CdHg$_{4}$MgTe$_{6}$ [P3m1], biaxial ε$_{∥}$ = +0.5%, (0001) plane; HSE06 hybrid DFT; theoretical band gap 0.40 eV
C$_{3}$N$_{3}$NbTi$_{5}$ [P4mm]; DFT-LDA; energy of formation -1.50 eV per atom
FeZn [Pm-3m]; HSE06 hybrid DFT (remark: without LO-TO splitting); top optical phonon 232 cm⁻¹
PVZr [I4/mmm]; DFT (PBEsol); energy of formation -1.19 eV per atom
N$_{2}$TaZn [P4/mmm]; DFT (PBEsol); energy of formation -0.57 eV per atom
MoTa$_{3}$W$_{2}$ [P4/mmm]; DFT (PBEsol); density of states within about 0.2 eV of the Fermi level 0.706 states/eV per atom; shear modulus (Hill average) 80.81 GPa; Young's modulus (Hill average) 219.5 GPa; elastic constant C11 388.5 GPa; elastic constant C12 194.8 GPa; elastic constant C13 190.9 GPa
FeNi$_{4}$ [Immm]; SOGGA; volume 10.5 Å³ per atom
AlGaTe$_{3}$ [Cc], biaxial ε$_{∥}$ = +2%, (100) plane; DFT-LDA (remark: without LO-TO splitting); top optical phonon 334 cm⁻¹
As$_{3}$Mg$_{2}$PSi$_{2}$ [C2]; PET-OMAD-S (machine-learned potential); bulk modulus 63 GPa
Ti2Zr2N3 [C2/m]; SOGGA; energy of formation -1.72 eV per atom
Au2InAlS2Se2 [C2], -1% biaxial strain in the (010) plane; HSE06 hybrid DFT; theoretical smallest direct gap 2.785 eV
P$_{6}$SiSn$_{2}$Zn$_{3}$ [C2]; HSE06 hybrid DFT; theoretical smallest direct gap 1.549 eV; hole mass (harmonic mean over directions) 0.255 m_e
ScSb3Se4S2 [Pm]; MACE-MPA-0+D3(BJ) (machine-learned potential); bulk modulus 29 GPa
Ru$_{3}$ScTa$_{2}$ [P4/mmm]; PET-OMAD-S (machine-learned potential); volume 15.6 Å³ per atom
GaSF [R3m], at 6 GPa; HSE12+SOC; theoretical smallest direct gap 5.204 eV
O$_{8}$PtS$_{2}$ [C2/m]; HSE06+D3; mean distance from S to its 4 nearest neighbours 1.481 Å
CSi$_{6}$Sn$_{3}$ [Imm2], ε$_{biax}$ = +3% in the (001) plane, all other strains zero; HSE12s; theoretical band gap 0.00 eV
AlLaO$_{8}$Ta$_{2}$ [Imm2]; DFT (PBEsol); mean electron mass 1.25 electron masses
Ni$_{3}$Pt [R-3m]; r2SCAN meta-GGA; lattice constant a 5.122 Å; lattice constant c 6.283 Å; density 12.95 g/cm³; mean distance to the nearest neighbour 2.561 Å; mean distance from Pt to its 12 nearest neighbours 2.562 Å
Cu$_{2}$Ni$_{3}$Y [P6/mmm]; SevenNet-l3i5 (machine-learned potential); energy of formation -0.31 eV per atom
Br$_{2}$Cl$_{4}$Cs$_{2}$Ge [I4/mmm]; HSE06 hybrid DFT; lowest optical phonon at the zone centre (negative if imaginary) 34.86 cm⁻¹
Sr3Sc2Cu2O5Se2 [I4/mmm]; DFT (PBEsol); theoretical smallest direct gap 1.563 eV [measured: band gap 2.9 eV]
NaNCO [R3m], at 7.5 GPa; DFT (PBEsol) (remark: without LO-TO splitting); top optical phonon 2346 cm⁻¹
SnSbAsO6 [P312]; MACE-MPA-0 (machine-learned potential); lowest optical phonon at the zone centre (negative if imaginary) 69.91 cm⁻¹
SrCaAuAg [Amm2]; DFT-LDA; energy of formation -0.56 eV per atom
Cr$_{6}$N$_{2}$PdPt [Fm-3m], strained +6.75% in shear between [001] and [110]; HSE12s; net moment 2.24 μB per atom
CaMg2Au2 [I4/mmm]; HSE06 hybrid DFT; lowest optical phonon at the zone centre (negative if imaginary) 64.79 cm⁻¹
Li3SbSe2S2 [Fmm2]; TPSSh; energy of mixing from Li3SbS4 and Li3SbSe4 in the I-42m structure 1.870 meV/atom
LaSH [P63/mmc]; PET-OMat-S (machine-learned potential); bulk modulus 78 GPa
Pb4S2SeTe [C2/m]; PET-OMat-S (machine-learned potential); lowest optical phonon at the zone centre (negative if imaginary) 12.19 cm⁻¹
Ga$_{2}$Se$_{6}$Zn$_{3}$ [R3], -1% uniaxial deformation along [0001]; r2SCAN meta-GGA (remark: without LO-TO splitting); top optical phonon 250 cm⁻¹
BeGe$_{2}$MgP$_{4}$ [I-4]; PET-OMAD-S (machine-learned potential); lowest optical phonon at the zone centre (negative if imaginary) 110.1 cm⁻¹